Formula & Symmetry & System & Functional & V/N [Å³/atom] & measured \\
\hline
AlB$_4$Sb$_5$ & R3m & - & DFT (PBEsol) & 19.8 & - \\
Al2PSb & P3m1 & -0.5% uniaxial strain along [11-20] & PET-OMAD-S+D3(BJ) (machine-learned potential) & 23.7 & - \\
fcc nickel & - & ε$_{biax}$ = +1.5% in the (001) plane & SevenNet-0 (machine-learned potential) & 10.9 & unstrained Ni (Fm-3m): volume = 10.94 Å³/atom (diffraction) \\
MgI2 & R-3m & +3% biaxial strain in the (0001) plane & r²SCAN+rVV10 & 35.9 & unstrained MgI2 (P-3m1): volume = 34.18 Å³/atom (150 K, diffraction) \\